Sc4CN(010) surface (C2/m, no. 12), t_film = 4.9 Å / DFT (PBEsol) / work function 3.10 eV
RhCu3 (I4/mmm), (100) surface, 3.7 Å film / DFT (r2SCAN) / work function 4.79 eV
Pt8Ta(110) surface (I4/mmm, no. 139), t_film = 11.8 Å / DFT (PBEsol) / work function 5.44 eV
Ti2Cr2C3 (C2/m), (001) surface, 4.8 Å film / mBEEF (remark: doubtful: the cells may be in different spin or electronic states, so their differences needn't come from the stated change) / work function 4.19 eV
Al2MnV, film, in (110) orientation,, thickness ≈ 12 Å, Ga substituted for the outermost Al / DFT (PBEsol) (remark: doubtful) / work function 4.56 eV
Sn6PtSr2(0001) surface (P-3m1, no. 164), t_film = 6.0 Å / hybrid DFT (HSE06) / work function 3.48 eV
Cd2Sr, film, in (110) orientation,, thickness ≈ 11 Å, Ag substituted for the outermost Cd / DFT (PBEsol) / work function 3.19 eV
Zn2IrMg2(110) surface (C2/c, no. 15), t_film = 8.5 Å / r2SCAN+D3(BJ) / work function 3.72 eV
Al2Fe8Si(001) surface (C2/m, no. 12), t_film = 5.3 Å / N12 / work function 3.80 eV
La3CoBi (I4/mcm), (100) surface, 7.4 Å film / WC / work function 1.53 eV
RuZr5(110) surface (P4/mmm, no. 123), t_film = 9.2 Å / DFT (PBEsol) / work function 4.00 eV
Au4TiMg(110) surface (P4/mmm, no. 123), t_film = 7.2 Å / r2SCAN+SOC / work function 4.51 eV
Rh2BaB2(101) surface (I4/mmm, no. 139), t_film = 3.7 Å / HISS+SOC (remark: doubtful) / work function 4.01 eV
PtIrTi(11-20) surface (P63/mmc, no. 194), t_film = 8.7 Å / optB88-vdW / work function 4.90 eV
diyttrium carbide electride(11-20) surface, t_film = 10.7 Å / DFT (LDA) / work function 2.93 eV [expt.: Y2C (R-3m): work function = 2.9 eV (polycrystal, photoelectron spectroscopy)]
orthorhombic Pt3Si(001) surface, t_film = 13.8 Å / hybrid DFT (HSE06) / work function 4.99 eV